DFT results

[PBEsol+DMFT] tetragonal Fe2LuSi2 [I4/mmm, No. 139]: max. long-lived d moment (PM state) = 0.358 μB, largest instantaneous d-shell magnetic moment = 1.697 μB, QP mass enhancement = 1.429
[rigid-ion Morse (force field)] trigonal barium zincate [P3_121, No. 152], -3% uniaxial deformation along [1-100]: frequency of the lowest Γ-point optical mode (negative values denote imaginary frequencies) = 87.40 cm⁻¹
[PET-OMat-S (machine-learned potential)] monoclinic Hg3PbSe3Te [Cm, No. 8]: frequency of the lowest Γ-point optical mode (negative values denote imaginary frequencies) = 16.71 cm⁻¹
[PBEsol+D3(BJ)] Na2BiSbSe4 [P2/m] (remark: doubtful: it includes the strain energy of another functional's geometry): formation enthalpy = -0.7 eV per atom
[r2SCAN+D3(BJ)] trigonal Ga3InP4 [P3m1, No. 156] (remark: doubtful): static dielectric constant = 11
[PBEsol+D3(BJ)] tetragonal MgO2Zn [P4/mmm, No. 123], +1% uniaxial deformation along [110]: calculated E_g = 1.7 eV; vs experimental value: MgO2Zn (alloy, P63mc): band gap 4.5 eV (film)
[DFT (r2SCAN)] coloradoite (mercury telluride), +2% uniaxial deformation along [111]: unit cell dimension a = 6.599 Å, crystal density = 7.589 g/cc, average nearest-neighbor distance = 2.855 Å, distance from mercury to the closest atom in its first coordination shell = 2.855 Å, longest Hg–neighbour distance in the first coordination sphere = 2.865 Å, average transverse strain = -0.560 %; vs experimental value: unstrained HgTe (F-43m): density 8.17 g/cm³; unstrained HgTe (coloradoite, cubic, F-43m): a = 6.46 Å
[DFT (LDA)] cubic F6FeNb [Fm-3m, No. 225]: formation enthalpy = -2.8 eV per atom
[DFT (r2SCAN)] tetragonal HfN2OTi [I4mm, No. 107]: formation enthalpy = -2.3 eV per atom
[r2SCAN+rVV10] hexagonal NNaSn [P6_3mc, No. 186]: formation enthalpy = -0.3 eV per atom
[hybrid DFT (HSE06)] TiNbRh4Al2 [Pmm2], on the lattice of TiNbCo4Al2: calculated E_g = 0.0 eV
[HSE06+D3(BJ)] SO2 [P212121]: frequency of the lowest Γ-point optical mode (negative values denote imaginary frequencies) = 48.84 cm⁻¹
[M08-HX] CdZn4Se4Te [R3m]: calculated E_g (direct) = 3.191 eV
[DFT (r2SCAN)] hexagonal AgAl2CuO4 [P-6m2, No. 187], (0001) biaxial strain, ε = -1.2%: unit cell dimension a = 2.830 Å, cell length c = 11.81 Å, crystal density = 5.865 g/cc, average nearest-neighbor distance = 1.911 Å, distance from aluminum to the closest atom in its first coordination shell = 1.898 Å, longest Al–neighbour distance in the first coordination sphere = 1.899 Å
[DFT-PBEsol] D022 VNi3 [I4/mmm]: avg. Fermi velocity v_F = 2.734 10⁵ m/s, Drude plasma energy ħω_p averaged over directions = 3.869 eV, ħω_p,ab = 3.871 eV, Drude plasma energy ħω_p along the c axis = 3.866 eV, orientation-averaged ρλ product = 11.66 10⁻¹⁶ Ω m², basal-plane ρλ = 11.90 10⁻¹⁶ Ω m²
[CAM-B3LYP] tetragonal FH2RbSr [P4/mmm, No. 123]: C33 = 97.37 GPa, C44 = 13.37 GPa, Poisson's ratio ν_H in the Hill approximation = 0.234, longitudinal wave velocity of the polycrystalline aggregate = 4.077 km s⁻¹, transverse acoustic velocity v_T in polycrystalline form = 2.402 km s⁻¹, Debye temperature from elastic constants = 283.1 K
[DFT-PBEsol] Ta2W2CN3 [Pm]: electrical resistivity at 300 K = 21 μΩ cm
[DFT (LDA)] monoclinic Ga2SSe2 [Cc, No. 9]: effective mass of electrons = 0.17 mₑ
[DFT (r2SCAN)] L12 Pt3Sn [Pm-3m, No. 221]: unit cell dimension a = 4.025 Å, crystal density = 17.92 g/cc, average nearest-neighbor distance = 2.846 Å, distance from platinum to the closest atom in its first coordination shell = 2.846 Å, longest Pt–neighbour distance in the first coordination sphere = 2.846 Å; vs experimental value: a = 4.01 Å (L1_2, 298 K)
[SCAN+rVV10] trigonal CSi5 [P3m1, No. 156]: near-Fermi-level density of states (DOS, window half-width ≈ 0.2 eV) = 0.061 states/eV per atom
[DFT (LDA)] trigonal Se6SnTaZr [P3m1, No. 156]: near-Fermi-level density of states (DOS, window half-width ≈ 0.2 eV) = 0.306 states/eV per atom
[DFT-PBEsol] tetragonal Al2AuCuS4 [I-4, No. 82]: atomic volume = 19 Å^3/atom
[DFT-PBEsol] MgCdMn4Te6 [P3m1] (remark: not the ground state): VRH shear modulus G = 11.04 GPa, polycrystalline Young's modulus (Hill) = 30.24 GPa, C11 = 56.51 GPa, C12 = 31.73 GPa, C13 = 28.24 GPa, C33 = 58.43 GPa
[DFT-PBEsol] rock-salt aluminum nitride: atomic volume = 8 Å^3/atom; vs experimental value: AlN (P63mc): volume 10.43 Å³/atom (diffraction)
[DFT (r2SCAN)] SrPtSi3 [I4mm], at 5 GPa (remark: without LO-TO splitting): highest-frequency Γ mode without LO–TO splitting = 392 cm⁻¹
[DFT-PBEsol] monoclinic GaLa4PS2 [P2/m, No. 10]: formation enthalpy = -1.6 eV per atom
[TM] Ti4GaC2S [P-6m2]: atomic volume = 13 Å^3/atom
[r2SCAN+SOC] Ca3Zn2Ga [P4/mmm], -0.5% biaxial strain in the (100) plane: atomic volume = 24 Å^3/atom
[PBEsol on HSE06 bands+SOC] GaBNP [P3m1], at 2 GPa: one-third of the trace of the electron mobility tensor at room temperature = 1086 cm²/(V s), 300 K electron mobility parallel to the basal plane = 939.3 cm²/(V s), μ_n (∥ c, T = 300 K) = 1379 cm²/(V s), hole mobility μ_h at room temperature (averaged over directions) = 218.2 cm²/(V s), μ_h in the basal plane at room temperature = 285.6 cm²/(V s), hole drift mobility μ_p (∥ c, T = 300 K) = 83.62 cm²/(V s)
[hybrid DFT (HSE06)] Fr2TlInBr6 [Fm-3m]: atomic volume = 41 Å^3/atom
[DFT (LDA)] rhombohedral Pb6S2Se5Zn [R3m, No. 160]: directionally averaged hole effective mass (harmonic mean) = 0.568 mₑ
[hybrid DFT (HSE06)] tetragonal AsCa4Cu4Sb3 [I4mm, No. 107]: calculated E_g = 0.0 eV